Computed values

Crystal; Symmetry; System; Functional; Remark; Result; experiment
La4Ru4AlGa; C2; +2.4% biaxial strain in the (100) plane; AM05; -; theoretical band gap E_g 0.00 eV; -
LaCo2; Fd-3m, #227; FM state; LDA; -; "density of states N(E) averaged over approximately E_F ± 0.2 eV 1.414 states/eV per atom; maximum site-projected spin moment 0.000 μ_B"; -
SrPtSn; P213, #198; -; r2SCAN+rVV10; -; formation enthalpy -0.91 eV/atom; -
BeCd3S2Se2; R3m, #160; -; PET-MAD-S 1.6+D3(BJ) (machine-learned potential); without LO-TO splitting; highest Γ-point phonon frequency 616 cm⁻¹; -
C20H28O4; P-1, #2; -; r2SCAN+D3(BJ); -; cell volume per atom 8.2 A^3/atom; -
Ni3CuIn2; P3m1, #156; -; SevenNet-0 (machine-learned potential); -; bulk elastic modulus 124 GPa; -
PbAl2ZrO6; P4/mmm, #123; -; AM05; doubtful; orientationally averaged effective hole mass (harmonic average) 0.462 mₑ; -
MgY2Ag; I-4m2, #119; -; HSE06; -; theoretical band gap E_g 0.00 eV; -
Ba2AgSbO6; I4/m, #87; -; r²SCAN; -; formation enthalpy -1.90 eV/atom; -
stannite-type Cu2CdSiTe4; -; (100) in-plane biaxial strain of -4.5%, no out-of-plane cell relaxation; PBEsol; -; "strain energy E_s 48.05 meV per atom; average in-plane stress (tensile positive) -6.854 GPa"; -
ordered Ta0.875Nb0.125; Pmmm, #47; -; MS-B86bl; -; theoretical band gap E_g 0.00 eV; -
Co8Pt; I4/mmm, #139; -; PBEsol; without LO-TO splitting; highest Γ-point phonon frequency 294 cm⁻¹; -
FeCoCl3I; P1; -; optB88-vdW; -; maximum site-projected spin moment 3.418 μ_B; -
Mg2MnN3; P-1, #2; uniaxial strain ε = -3% along [001]; HSE06; doubtful: the step to a band edge, which was taken from another method's bands, may not hold here; theoretical direct gap E_g,dir 2.080 eV; -
NiAs-type ScTe; -; biaxial ε_∥ = -1%, (10-10) plane; SevenNet-0 (machine-learned potential); -; cell volume per atom 25.4 A^3/atom; -
La2RuFeSi4; Amm2, #38; -; N12; -; density of states N(E) averaged over approximately E_F ± 0.2 eV 0.597 states/eV per atom; -
Hf3Ge2; P4/mbm, #127; under 10 GPa pressure; r²SCAN; -; "a-axis length 6.995 angstrom; c lattice constant 3.597 angstrom; crystal density 12.84 g/cm^3; ⟨d_NN⟩ 2.642 angstrom; smallest first-neighbour distance of germanium 2.564 angstrom; maximum first-shell Ge–neighbour separation r_max 2.782 angstrom"; Hf3Ge2 (U3Si2 type, P4/mbm) at ambient pressure: a = 7.06, c = 3.72 Å
Ta3MoCo2Cu2; P4mm, #99; -; PBEsol; -; formation enthalpy 0.05 eV/atom; -
Hf2Se3; C2/m; -; PBEsol; without LO-TO splitting; highest Γ-point phonon frequency 245 cm⁻¹; -
Ta2Sn2S7Se; P3m1, #156; under 0.5 GPa pressure; rVV10; -; cell volume per atom 21.9 A^3/atom; -
CsRbAgP; P21/m, #11; -; HSE06; -; "crystal density 4.387 g/cm^3; ⟨d_NN⟩ 3.019 angstrom; a-axis length 6.585 angstrom; b 6.302 angstrom; c lattice constant 6.802 angstrom; angle β between the conventional lattice vectors a and c 106.6 deg"; -
A15 Nb3Pt; Pm-3n; -3% biaxial strain in the (110) plane; PBEsol; -; cell volume per atom 16.4 A^3/atom; unstrained Nb3Pt (Pm-3n): volume 17.13 Å³/atom (diffraction)
Nb2MoO8; Cmm2, #35; -; MS-PBEl; -; m_e* 1.57 mₑ; -
Sn4Pb; P-3m1, #164; -; MACE-MPA-0 (machine-learned potential); -; formation enthalpy 0.05 eV/atom; -